Computed values

Compound, Symmetry, System, Functional, Remark, Result, expt.
LiRhIn2, Fm-3m, -, PBE, -, density of electronic states g(E) within roughly 0.2 eV on either side of the Fermi level 0.386 states/eV per atom; mean magnitude of the group velocity on the Fermi surface 8.741 10⁵ m/s; G_Hill 36.65 GPa; modulus of elasticity (Hill average) 96.87 GPa; second-order elastic constant C11 112.0 GPa; second-order elastic constant C12 79.71 GPa, -
ordered Sn0.25Si0.25Ge0.5, P-4m2, -, PBE, -, incompressibility 56 GPa, -
HfSSe, -, "sheet, +1% biaxial strain in its plane", WC, -, computed band-gap energy 0.83 eV, -
ordered Na0.5Li0.5S, P3m1, "P3m1 ordered phase, 50% dissimilar pairs", HSE03, -, computed band-gap energy 2.02 eV, -
Sb10Te3, R-3m, under biaxial strain of -1.5% in the (0001) plane, PET-OMat-S (machine-learned potential), -, E_strained − E_unstrained 2.714 meV per atom; average in-plane stress (tensile positive) -0.862 GPa, -
MgCdSSe, P3m1, under biaxial strain of -2.4% in the (10-10) plane, AM05, -, computed smallest valence-to-conduction band gap at the same k-point 1.536 eV, -
Ga2AlN2Sb, P3m1, -, PBEsol, -, formation energy per atom -0.51 eV atom⁻¹, -
ZrS2, P-3m1, under biaxial strain of -0.5% in the (0001) plane, GW (G₀W₀@PBEsol), -, computed band-gap energy 1.41 eV, unstrained ZrS2 (P-3m1): band gap = 1.7 eV
GePbCSn, P3m1, at 1 GPa, rev-vdW-DF2, -, density of electronic states g(E) within roughly 0.2 eV on either side of the Fermi level 0.304 states/eV per atom, -
Ti2Ru2AsP, P-6, -, PBE, -, density of electronic states g(E) within roughly 0.4 eV on either side of the Fermi level 0.661 states/eV per atom, -
W2Sn2S3Se5, Pm, -, PBE, -, density of electronic states g(E) within roughly 0.4 eV on either side of the Fermi level 0.379 states/eV per atom, -
ScNbMo2Fe2, Imm2, -1% [010] uniaxial strain, PW91, -, density of electronic states g(E) within roughly 0.2 eV on either side of the Fermi level 1.146 states/eV per atom; E_strained − E_unstrained 1.164 meV per atom; longitudinal stress in uniaxial tension (+) or compression (−) -2.239 GPa, -
SrTiO3, P4mm, -, PBEsol, -, formation energy per atom -3.28 eV atom⁻¹, "SrTiO3 (Pm-3m): formation enthalpy = -1671 kJ/mol (298 K, Kubaschewski's thermochemical tables)"
W2Hf2SeSTe6, Pm, -, rev-vdW-DF2, -, density of electronic states g(E) within roughly 0.4 eV on either side of the Fermi level 0.390 states/eV per atom, -
K3BiNb2O9, P4mm, -, BLYP, -, density of electronic states g(E) within roughly 0.4 eV on either side of the Fermi level 0.148 states/eV per atom, -
ordered Sn0.3125Ge0.4375Si0.25, P3m1, -, LDA+SOC, doubtful: it includes the strain energy of another functional's geometry, formation energy per atom 0.11 eV atom⁻¹, -
ordered Zr0.5Ti0.5Pb, Pmma, +2% [100] uniaxial strain, PET-OMat-S (machine-learned potential), -, volume per atom 23.1 Å3/atom, -
Ba2ZrTiO6, P4mm, under biaxial strain of -2% in the (110) plane, PBEsol, without LO-TO splitting, highest phonon wavenumber at q = 0 (without LO–TO splitting) 782 cm^-1, -
BiSb, P2/m, -, PBEsol, -, volume per atom 32.3 Å3/atom, -
Y2ScBiO6, R3, on the lattice of La2ScBiO6, PBEsol, -, average nearest-neighbour interatomic distance 2.239 Å; average distance from the Y site to its 6 nearest neighbors 2.327 Å, -
BaFe2P2, I4/mmm, -, PBE, -, volume per atom 18.2 Å3/atom, volume = 18.35 Å³/atom (diffraction)
WMo3N2, C2/m, "+2% biaxial strain in the (010) plane, other dimensions held", r²SCAN, -, density of electronic states g(E) within roughly 0.4 eV on either side of the Fermi level 0.553 states/eV per atom; E_strained − E_unstrained 18.96 meV per atom; average in-plane stress (tensile positive) 12.27 GPa, -
WSiC2, R3m, -, PBEsol, -, formation energy per atom 0.30 eV atom⁻¹, -
Mg3ZrHf2O9, P4/mmm, -, HSE06, -, computed smallest valence-to-conduction band gap at the same k-point 2.534 eV, -